| Compound | Space group | Case | Method | Remark | Result | experiment |
|---|---|---|---|---|---|---|
| AlGa2N3 | P-3m1 | (10-10) face, 5.2 Å slab | WC | - | E_vac − EF 5.21 eV | - |
| PtInGa | F-43m | (1 1 0) face, 8.8 Å slab | GGA-PBE | - | surface energy 0.77 J/m2 | - |
| β-lead monoxide | Pbcm | - | MACE-MPA-0+D3(BJ) (machine-learned potential) | - | heat of formation -1.27 eV atom⁻¹ | formation enthalpy -217.3 kJ/mol (at 298 K) |
| carbon | Fmmm | substitutional B impurity, site fraction 1/64 | r²SCAN+rVV10 | doubtful | substitutional energy 0.95 eV | - |
| CuAl3 | C2/m | neutral Cu-on-Al antisite (next to 9 Al and 3 Cu), in the copper-rich limit, using a cell of 48 atoms | DFT-LDA | doubtful: it includes the strain energy of another functional's geometry | E_form -0.23 eV | - |
| V2STe2 | P-6m2 | (11-20) face, 5.6 Å slab | GGA-PBEsol | - | magnetic moment per atom 0.04 μ_B/atom | - |
| LaTi2TaO8 | I-4m2 | (1 0 0) face, 3.5 Å slab | PW91 | doubtful: it includes the strain energy of another functional's geometry | surface energy 0.57 J/m2 | - |
| wurtzite aluminium phosphide | P6_3mc | substitutional Si impurity at the P site, site fraction 1/18 | GGA-PBEsol | - | substitutional energy 2.63 eV | - |